Computed values

* Na2TiN2 (space group P-3m1): HSE06 hybrid DFT volume 15.0 Å³ per atom
* AgCaTeI (space group R-3m): r2SCAN+D3(BJ) volume 32.2 Å³ per atom
* Ru3AgNi2Pt2 (space group I4mm): PET-OMat-S (machine-learned potential) volume 14.0 Å³ per atom
* ZnGa2SnN4 (space group Pm): HSE06 hybrid DFT volume 12.4 Å³ per atom
* tetragonal TiBaO3, under uniaxial strain of +2.4% in the [110] direction: DFT-LDA volume 12.5 Å³ per atom [lab value: unstrained TiBaO3 (P4mm): volume = 12.86 Å³/atom (diffraction)]
* Al3NiNb2 (space group R-3m): HSE06 hybrid DFT volume 14.7 Å³ per atom
* Cd2HgSSe2 (space group Imm2): DFT (PBEsol) volume 27.2 Å³ per atom
* CaBa2As2 (space group Ibam): HSE06 hybrid DFT volume 35.8 Å³ per atom